Simulation summary

compound; space group; system; method; remark; result; experiment
Pt3NiGe2Si2; #6; (001)-plane biaxial strain: -3%; DFT-PBEsol; -; "unit-cell edge length a 5.410 Å; lattice parameter b 3.457 Å; lattice parameter c 6.166 Å; density ρ 12.18 g/cm^3; mean distance to the closest neighbouring atom 2.407 Å; smallest first-neighbour distance of platinum 2.400 Å"; -
CaOsO2Se; #123; -; SevenNet-0 (machine-learned potential); without LO-TO splitting; ω_max(Γ) 587 cm-1; -
NaLiSbNbO6; R3; -; DFT-r2SCAN; -; formation energy -2.26 eV/atom; -
SiGe; #166; (0001)-plane biaxial strain: +2%; DFT-HSE06; -; calculated bandgap 0.72 eV; Si0.5Ge0.5 (alloy, amorphous): optical gap = 1.43 eV (film, hydrogenated a-Si,Ge:H, about 50 at.% Ge, magnetron sputtered, Tauc plot)
Na3Ag3P2; #47; -; SevenNet-0 (machine-learned potential); -; formation energy -0.04 eV/atom; -
MgZn2O3; #156; (10-10)-plane biaxial strain: +1.5%; rigid-ion Morse (force field); -; atomic volume 11.9 Å³/atom; -
SrPbNb2O6; #121; -; DFT-PBE; -; density of states N(E) averaged over approximately EF ± 0.2 eV 0.340 states/eV per atom; -
YGaAl2N4; P3m1; -; DFT-PBEsol; -; formation energy -1.16 eV/atom; -
MgLa2TiO6; #123; -; PW91; -; calculated minimum direct band gap 1.857 eV; -
TiWN2; #187; P-6m2 configuration, 25% heteroatomic pairs; DFT (LDA); -; density of states N(E) averaged over approximately EF ± 0.4 eV 0.248 states/eV per atom; -
KLaZr2O6; P4/mmm; at 2.5 GPa; DFT-PBEsol; -; me* 0.55 m_e; -
In3GaSe2S2; #156; -; PBE+D3(BJ); -; "hole effective mass (harmonic mean over directions) 0.178 m_e; G_VRH 15.78 GPa; Young's modulus (Voigt–Reuss–Hill average) 39.99 GPa; elastic stiffness constant C11 71.80 GPa; elastic stiffness constant C12 23.50 GPa"; -
Ga3PAsSb; P3m1; -; r2SCAN+rVV10; -; density of states N(E) averaged over approximately EF ± 0.2 eV 0.014 states/eV per atom; -
B2 NiAl; Pm-3m; +1.6% biaxial strain in the (110) plane; DFT-PBE; -; atomic volume 12.4 Å³/atom; unstrained NiAl (Pm-3m): volume = 11.96 Å³/atom (diffraction)
Ge3Si3N8; Pm; -; DFT-PBEsol; -; atomic volume 11.4 Å³/atom; -
La3Al; Pm-3m; -; DFT-PBE; -; "density of states N(E) averaged over approximately EF ± 0.2 eV 1.367 states/eV per atom; average electron speed at the Fermi level 3.122 10⁵ m/s"; -
PbGe; #216; -; AM05; -; "density of states N(E) averaged over approximately EF ± 0.2 eV 0.174 states/eV per atom; average electron speed at the Fermi level 8.029 10⁵ m/s"; -
SrCoNO2; #123; uniaxial [110] strain of +0.8%; DFT-PBEsol; -; "unit-cell edge length a 4.007 Å; lattice parameter c 3.431 Å; density ρ 5.805 g/cm^3; mean distance to the closest neighbouring atom 2.015 Å; smallest first-neighbour distance of cobalt 1.715 Å; longest Co bond length in the first coordination shell 1.715 Å"; -
WMoTe4; P21/m; +2.4% biaxial strain in the (001) plane; optB88-vdW; -; density of states N(E) averaged over approximately EF ± 0.4 eV 0.364 states/eV per atom; -
Mg6Zn2PN; #123; -; PET-OMat-S (machine-learned potential); -; atomic volume 19.7 Å³/atom; -
R-niobia; -; (001) in-plane biaxial strain of +2%, no out-of-plane cell relaxation; HSE06@PBE; doubtful: the result may owe much to the strain of another method's geometry; calculated minimum direct band gap 4.823 eV; unstrained Nb2O5 (orthorhombic, Pbam): band gap = 3.5 eV
GeHf5N8; #82; -; PET-OMat-S (machine-learned potential); -; "elastic stiffness constant C44 70.27 GPa; ν (Hill average) 0.368"; -
Ag6AlSn; #25; -; DFT-PBE; -; atomic volume 18.3 Å³/atom; -
LiTaO3 (lithium tantalate); #62; -; WC; doubtful: it includes the strain energy of another functional's geometry; ΔE (vs. R3c phase) 109.1 meV atom⁻¹; -
NaCl-type rubidium bromide; -; -; PBE+D3(BJ); -; atomic volume 40.3 Å³/atom; volume = 40.65 Å³/atom (diffraction)
Nb3AlC2; P63/mmc; -1.5% uniaxial strain along [0001], other dimensions held; DFT-PBEsol; -; "mean distance to the closest neighbouring atom 2.277 Å; smallest first-neighbour distance of carbon 2.156 Å; longest C bond length in the first coordination shell 2.214 Å"; -
Li2SrSiO4 (lithium strontium orthosilicate); #152; +3.38% shear deformation between [11-20] and [1-100]; mBJ; -; me* 0.71 m_e; -
AgCrTe2; #160; -; PBE0; -; total magnetic moment per atom 0.75 μB/atom; -
wurtzite aluminum nitride; -; (0001)-plane biaxial strain: +1.5%; HSE06@PBE; -; calculated bandgap 5.07 eV; unstrained AlN (wurtzite, P63mc): band gap = 6.2 eV (300 K, direct)
Ta2O5 (tantalum(V) oxide); #65; uniaxially strained by +3% along [100], zero transverse strain; DFT-PBE; -; "lowest q = 0 optical phonon frequency ν_opt (minus sign if imaginary) -88.61 cm-1; average high-frequency dielectric constant 5.508; directionally averaged long-wavelength refractive index 2.347"; unstrained Ta2O5 (phase not stated): electronic permittivity = 4.84 (from refractive index squared), refractive index = 2.28 (at 400 nm)
S (sulphur); #152; -; DFT (LDA); -; atomic volume 21.3 Å³/atom; S (Fddd): volume = 26.15 Å³/atom (293 K, diffraction)
MnNiAs2; #164; (0001)-plane biaxial strain: -3.6%; DFT-PBE; "not the ground state; doubtful"; strain energy 16.93 meV atom⁻¹; -